First-principles data

[PBEsol+DMFT] RuZr3 (space group Immm, #71): largest paramagnetic-state d-shell local moment at long times = 0.000 μ_B, highest instantaneous on-site magnetic moment of the d electrons = 1.487 μ_B, quasiparticle mass renormalization = 1.017
[r2SCAN] PbIn2CaBr6 (space group R3, #146), -3% uniaxial strain along [0001]: average strain perpendicular to the loading direction = 0.896 %
[PBEsol] InAg2 (space group Cmcm, #63), +1.5% biaxial strain in the (001) plane, other dimensions held (remark: doubtful: the k-mesh, or the interpolation on it, may be too coarse; without LO-TO splitting): highest-frequency Γ mode without LO–TO splitting = 158 cm-1
[PBEsol] WCrN (space group P4/nmm): D(E) averaged from about 0.2 eV below to about 0.2 eV above E_F = 0.493 states/eV per atom, shear modulus (VRH average) = 162.2 GPa, Hill-averaged Young's modulus = 420.9 GPa, elastic modulus C11 = 591.7 GPa, elastic modulus C12 = 337.5 GPa, elastic modulus C13 = 176.7 GPa
[PBEsol] CuLaS2 (space group Pmma, #51): lowest zone-center optical phonon frequency (negative if imaginary) = 26.77 cm-1
[MACE-MPA-0+D3(BJ) (machine-learned potential)] ScGaWO6 (space group P-31c), on the lattice of ScInWO6 (remark: without LO-TO splitting): highest-frequency Γ mode without LO–TO splitting = 727 cm-1
[PET-MAD-S 1.6 (machine-learned potential)] Hf2VIrO8 (space group Cmm2): cell volume per atom = 11.3 Å³/atom
[vdW-DF-cx] Al4NAs3 (space group Amm2) (remark: doubtful: the average over energy may be far from the value at the Fermi level itself, and can even change the other way): D(E) averaged from about 0.2 eV below to about 0.2 eV above E_F = 0.112 states/eV per atom
[MS1] Pb4CdHgS4Se2 (space group P1): E_f = -0.40 eV per atom
[vdW-DF2] ordered Sn0.2Ge0.1Si0.7 (space group R3m, #160) (remark: doubtful: the gap is so narrow that the bands may be inverted): hole conductivity effective mass (directional harmonic mean) = 0.150 mₑ
[HSE06] Pb2SbI (space group R-3m, #166): calculated bandgap = 0.17 eV
[PBEsol] TiIrPtNi (space group Pmmm) (remark: without LO-TO splitting): highest-frequency Γ mode without LO–TO splitting = 234 cm-1
[HSE06] NbCaNO2 (space group P4mm, #99): E_f = -2.38 eV per atom
[HSE06] Mn3HgS2Te2 (space group R3m, #160) (remark: not the ground state): calculated bandgap = 0.62 eV
[r2SCAN+rVV10] Pb2GeSSe5 (space group P3m1): calculated density = 7.081 g/cc, mean distance to the closest neighbouring atom = 2.773 Å, lattice parameter along the a axis = 3.945 Å, cell length c = 15.90 Å, ⟨d_NN⟩ (Pb site, 6-fold coordination) = 2.855 Å
[PBEsol] Cs2GeF2Cl4 (space group I4/mmm, #139), at 2 GPa: cell volume per atom = 24.4 Å³/atom
[PBEsol] HfPb2O4 (space group P4_2/mbc, #135), on the lattice of Sn2HfO4: total (electronic + ionic) dielectric constant = 17.2
[GAM] AlNi2Zr2Sb (space group I-42d, #122) (remark: doubtful): hole conductivity effective mass (directional harmonic mean) = 0.877 mₑ
[PBEsol] Li2TlAlSe4 (space group I-4), -3% biaxial strain in the (001) plane, other dimensions held: total (electronic + ionic) dielectric constant = 10.5
[r2SCAN] CuSn (space group R-3m, #166): cell volume per atom = 18.6 Å³/atom [experiment: CuSn (P63/mmc): volume 19.33 Å³/atom (diffraction)]
[vdW-DF2] Al2Ti2Zr (space group P4/mbm, #127): cell volume per atom = 18.5 Å³/atom
[rVV10] tetradymite-type Bi2Te2Se (space group R-3m), +1.5% uniaxial strain along [1-100]: cell volume per atom = 34.2 Å³/atom
[LDA] BaLi2O2 (space group P-3m1, #164): electron effective mass m* = 0.75 mₑ
[DD-RSH-CAM] Sr2Ba2AsSbI2 (space group P2/m, #10), on the lattice of Ba2Sr2AsSbBr2: calculated bandgap = 1.72 eV
[PBEsol] Ag2NaCsTe2 (space group P-3m1, #164): elastic modulus C13 = 18.72 GPa, elastic modulus C33 = 26.07 GPa, elastic modulus C44 = 13.49 GPa, Poisson's ratio from the Hill-averaged bulk and shear moduli = 0.280, polycrystalline P-wave velocity = 2.895 km/s, transverse acoustic velocity v_T in polycrystalline form = 1.602 km/s
[r2SCAN] thortveitite-type scandium disilicate, +1% uniaxial strain along [001], other dimensions held: mean distance to the closest neighbouring atom = 1.712 Å, minimum first-shell coordination distance d_min of Si = 1.613 Å, longest Si bond length in the first coordination shell = 1.636 Å
[PBEsol] AgBa2NaBr6 (space group R3, #146), at 0.5 GPa (remark: without LO-TO splitting): highest-frequency Γ mode without LO–TO splitting = 177 cm-1
[r2SCAN] Al2PBi (space group I-42d, #122), +1.5% uniaxial strain along [001]: cell volume per atom = 25.6 Å³/atom
[r2SCAN] Al5Ru (space group Pmmm, #47): D(E) averaged from about 0.2 eV below to about 0.2 eV above E_F = 0.380 states/eV per atom
[PBEsol] Cd4SbAsCl2 (space group I-4, #82): electron effective mass m* = 0.07 mₑ
[r2SCAN] ordered CdSe0.25Te0.75 (space group P3m1, #156): calculated bandgap = 0.83 eV
[EAM (force field)] PdTa (space group P4/nmm, #129), +1.6% uniaxial strain along [100]: cell volume per atom = 17.2 Å³/atom